DFT results

[GGA-PBEsol] Ti2PdAu (space group Fm-3m), in the Sc2PdAu lattice: mean density of states in a window of roughly ±0.2 eV centred on EF = 1.713 states/eV per atom, mean Fermi velocity ⟨vF⟩ = 2.405 10⁵ m/s, degree of spin polarisation around EF = 29.46 %, maximum site-projected spin moment = 0.541 Bohr magnetons
[r2SCAN+rVV10+SOC] Ca2AuZn6 (space group P-3m1) (remark: doubtful): mean density of states in a window of roughly ±0.2 eV centred on EF = 0.420 states/eV per atom
[r2SCAN+rVV10] MoSbF6 (space group R-3): maximum site-projected spin moment = 1.985 Bohr magnetons
[MACE-MPA-0 (machine-learned potential)] CaGe4O9 (space group C2), -1% biaxial strain parallel to (010): elastic strain energy = 1.667 meV per atom, average of the two in-plane principal stresses (tension taken as positive) = -2.131 GPa
[GGA-PBEsol] BeHg3SeTe3 (space group R3m): GH = 15.75 GPa, VRH Young's modulus = 42.49 GPa, elastic constant C11 = 66.73 GPa, elastic constant C12 = 34.03 GPa, elastic constant C13 = 33.77 GPa, elastic constant C33 = 87.55 GPa
[GGA-PBEsol] CdZnSnO4 (space group Imma): average volume per atom = 12.7 Å³/atom
[r²SCAN] KSc2FeO6 (space group R-3), on the lattice of KLa2FeO6: lowest optical phonon frequency at Γ (imaginary shown as negative) = 49.46 1/cm
[HISS] Mn3Si (space group Pm-3n) (remark: doubtful): average volume per atom = 16.0 Å³/atom [observed: Mn3Si (Fm-3m): volume 11.71 Å³/atom (diffraction)]
[GFN1-xTB (tight binding)] GeSi5 (space group I-4m2), at 2 GPa: average volume per atom = 21.9 Å³/atom
[HSE] Cs2K2ZnAs2 (space group R-3m): computed minimum direct band gap = 1.556 eV
[MEAM (force field)] Mn3Ni (space group Pm-3m): average volume per atom = 12.1 Å³/atom
[TM] Sb2S2Te (space group R3m) (remark: doubtful: it includes the strain energy of another functional's geometry): energy relative to the R-3m phase = -65.38 meV per atom
[BLYP] PtGe (space group P4/nmm): average volume per atom = 18.0 Å³/atom [observed: PtGe (Pnma): volume 16.14 Å³/atom (diffraction)]
[DFT-LDA] Sr4IrAu (space group P4/mmm): mean density of states in a window of roughly ±0.2 eV centred on EF = 0.186 states/eV per atom
[r2SCAN+SOC] Ga2Al2AsSb3 (space group P3m1): average volume per atom = 27.7 Å³/atom
[PET-OMat-S (machine-learned potential)] CrB (space group Cmcm): formation enthalpy = -0.53 eV per atom [observed: formation enthalpy -75.4 kJ/mol (orthorhombic)]
[vdW-DF-cx+U] CuNb2O6 (space group P-1) (remark: not the ground state): computed band gap = 2.20 eV [observed: CuNb2O6 (phase not stated): band gap 1.9 eV]
[r²SCAN] K2PbSeSO8 (space group R3m) (remark: doubtful: the cell and its end members may not have kept one structure): enthalpy of mixing ΔH_mix from the R-3m end members K2PbS2O8 and K2PbSe2O8 = 3.949 meV per atom
[GGA-PBEsol] Cs3TeO4Cl (space group P-43m): VRH Poisson's ratio = 0.305, aggregate compressional wave velocity VP = 2.723 km/s, speed of sound (shear waves, polycrystal) = 1.443 km/s, Debye temperature from elastic constants = 155.5 K
[r²SCAN] B5N3PAs (space group Imm2): formation enthalpy = -0.34 eV per atom
[r2SCAN+rVV10] SrCu2Ga3 (space group P6/mmm): mean density of states in a window of roughly ±0.2 eV centred on EF = 0.268 states/eV per atom
[GGA-PBEsol] Sc2InAlN4 (space group P3m1): computed band gap = 1.79 eV
[HSE] TaNb2Si2 (space group P4/mbm): formation enthalpy = -0.77 eV per atom
[SCAN+rVV10] Al2CO (space group I-42d): electron band mass = 0.37 mₑ
[SevenNet-0 (machine-learned potential)] YSc3Pd4 (space group P4/mmm): formation enthalpy = -0.90 eV per atom
[r²SCAN] Sr2Ga2Al2TeS7 (space group Cm), +1.2% [100] uniaxial strain (remark: doubtful: two programs disagree under PBEsol): d_max from S to its first coordination shell = 2.304 Å
[PET-OMat-S (machine-learned potential)] In2GaAsSb2 (space group Cm): bulk modulus = 50 GPa
[HSE] NaCaClBr2 (space group Cmcm): computed band gap = 5.43 eV
[GGA-PBEsol] LaAgZnAl2 (space group I-4m2): elastic constant C33 = 122.2 GPa, elastic constant C44 = 41.89 GPa, unscreened plasma energy averaged over polarisation directions = 5.198 eV, basal-plane Drude plasma energy ħω_p = 4.958 eV, Drude plasma frequency for light polarized along c = 5.647 eV, direction-averaged resistivity scaling figure of merit (ρ0λ) = 13.70 10⁻¹⁶ Ω m²
[GGA-PBEsol] InAlGaP2Sb (space group Cm): bulk modulus = 63 GPa
[HISS] LuScIn4S8 (space group C2/m), (010)-plane biaxial strain: -3%, cell clamped out of plane: mean density of states in a window of roughly ±0.4 eV centred on EF = 0.305 states/eV per atom, elastic strain energy = 19.97 meV per atom, average of the two in-plane principal stresses (tension taken as positive) = -4.748 GPa
[PET-MAD-S 1.6 (machine-learned potential)] TiTa4Mo (space group P-1): average volume per atom = 17.6 Å³/atom